DFT results

Cu4CoPtNi2 (P4/mmm) by GGA-PBEsol => density of states within about 0.2 eV of the Fermi energy 1.250 states/eV per atom, degree of spin polarisation around EF -64.44 %, maximum spin magnetic moment on a single atom 1.634 μ_B
B2 CoTi (Pm-3m) by GGA-PBE (remark: doubtful) => bulk modulus K 164 GPa; vs measured: bulk modulus 154 GPa